HSE06 predicts that the (110) surface of ScInN2 in P4/mmm (4.6 Å film) has a calculated band gap of 0.64 eV. LDA gives ordered W0.5Mo0.5Co3 in P-6m2, no. 187 (remark: doubtful: it includes the strain energy of another functional's geometry) a formation energy of -0.16 eV/atom. PBEsol predicts that a (0001) slab of Al3Ni2 (thickness ≈ 10 Å, Ti substituted for the outermost Al) has a density of states within about 0.2 eV of the Fermi level of 0.591 states/eV per atom. PBE+U gives a neutral Ti-site vacancy (V_Ti) (site 1 of 2) in ordered SrZr0.2Ti0.8O3 in R-3m, no. 166 (supercell size: 25 atoms) a net spin moment of the cell of 4 μB and a largest spin moment on one atom of 0.589 μB. PBEsol gives a Bi dopant on a Sn site (Bi_Sn) in SnC in I-4m2, no. 119 (doped at 1 in 16, biaxially strained by -1.5% in the (001) plane) a lattice constant a of 3.502 Å, a lattice constant c of 5.182 Å, a mean distance from the doped site to its 4 nearest neighbours of 2.307 Å and a change in volume per atom of 1.111 %. PBEsol predicts that a (11-20) slab of ordered Ge0.75Si0.25 in R3m, no. 160 (H-passivated thin film, t = 12.0 Å) has a calculated band gap of 0.83 eV. Experiment gives bulk Ag (Fm-3m) a band gap of 0 eV (a metal, no gap). PBE+D3 predicts that a (111) slab of 3C-Ag (7.0 Å thick) has a calculated band gap of 0.00 eV. PBEsol gives a (11-20) slab of AgGaNBr in R3m, no. 160 (5.0 Å thick) a mean distance to the nearest neighbour of 2.080 Å, a distance between the film's outermost nuclei of 5.087 Å and a shortest distance between two atoms of 1.836 Å. PBEsol gives the (100) surface of CoCdAs in P4/nmm (8.0 Å film) a surface energy of 0.71 J/m2. r²SCAN gives NaLiMnTa3O8 in R3m, no. 160 a largest spin moment on one atom of 4.281 μB. When SiC (P63mc) is measured, a = 3.081, c = 15.117 Å (6H, 297 K, Debye-Scherrer). PBE gives 6H-SiC in P6_3mc, no. 186 a lattice constant a of 3.095 Å and a lattice constant c of 15.19 Å. revTPSS predicts that a Sb dopant on a Pb site (Sb_Pb) in SiPb in P6_3mc, no. 186 (1-in-18 replacement) has a density of states within about 0.4 eV of the Fermi level of 0.186 states/eV per atom. r²SCAN gives a 2D sheet of FeCl3 (remark: not the ground state) a net magnetic moment of 1.25 μB/atom. r2SCAN+D3(BJ) predicts that Al6P3Sb2As in C2, no. 5 has a calculated band gap of 1.12 eV. PBE predicts that the (010) surface of TaTiSi2 in Pmc21 (5.0 Å film) has a work function of 4.52 eV. LDA predicts that ordered Ge0.25Sn0.5Si0.25O2 in Pmmm, no. 47 has a formation energy of -2.10 eV/atom. LDA gives a 2D sheet of HfPtS4 in P2/m, no. 10 (1 ML) (remark: doubtful: the cell's symmetry or starting geometry may have kept it from a lower structure) an ionization energy of 6.28 eV. revPBE+D3 predicts that Bi3SbTe6 in Pm has a calculated band gap of 0.26 eV. In experiments on InN (P63mc), the electron affinity is 5.8 eV (approximate). r²SCAN predicts that a (110) slab of cubic InN (10.6 Å thick) has an electron affinity of 4.77 eV. PBEsol predicts that a F dopant on an O site (F_O) (next to 1 W) in WO3 in P-42_1m, no. 113 (1-in-24 replacement) has a substitution energy of -0.87 eV. LDA predicts that ordered InAs0.25Sb0.5P0.25 in Pm, no. 6 has a longitudinal speed of sound in a polycrystal of 3.890 km/s, a transverse speed of sound in a polycrystal of 2.051 km/s and an elastic Debye temperature of 219.9 K. PBE gives the (100) surface of InBi in P4/nmm (4.9 Å film) a work function of 4.04 eV. LDA gives a (100) slab of ordered CoGe0.5Si0.5 in P2_1, no. 4 (18.1 Å thick) a calculated band gap of 0.00 eV. LDA gives a neutral Ge-site vacancy (V_Ge) in ordered Sn0.5Ge0.5S0.5Se0.5 in R3m, no. 160 (pure-element reservoirs, 28-atom supercell) (remark: doubtful: it includes the strain energy of another functional's geometry) a formation energy of 0.71 eV. PBE gives a (11-20) slab of ordered Hf0.5Zr0.5 in P-6m2, no. 187 (7.9 Å thick) a calculated band gap of 0.00 eV. PBEsol gives MgZnSiO4 in Imma, no. 74 a hole mass (harmonic mean over directions) of 1.119 m_e. r²SCAN gives a neutral B-site vacancy (V_B) (next to 3 N) in B3N2P in P3m1, no. 156 (supercell size: 24 atoms) a mean outward shift of the defect site's first shell of neighbours of 0.168 Å and a largest shift of a host atom of 0.192 Å. PBE+D3(BJ) gives Na2LiS3 in Amm2 (remark: doubtful: it includes the strain energy of another functional's geometry) an energy of mixing from NaS and LiS in the P-62m structure of 41.94 meV/atom. rev-vdW-DF2 gives a Cd dopant on an In site (Cd_In) (next to 1 Al and 3 Te) in ordered In0.5Al0.5Se0.5Te0.5 in P3m1, no. 156 (1-in-8 replacement) a lattice constant a of 4.010 Å, a lattice constant c of 17.40 Å, a mean distance from the doped site to its 4 nearest neighbours of 2.797 Å and a change in volume per atom of -1.223 %. PBEsol predicts that Sr2HfSnO6 in I4/m, no. 87 has a volume of 13.3 Å³/atom. PBEsol gives a neutral O-site vacancy (V_O) in KTaO3 in Pm-3m, no. 221 (supercell size: 35 atoms) (remark: doubtful: the moment doesn't fit the electron count, so bands are partly filled on this k-mesh) a net spin moment of the cell of 1.303 μB and a largest spin moment on one atom of 0.134 μB. PBE gives Li2CN2 in I4/mmm a formation energy of -0.73 eV/atom.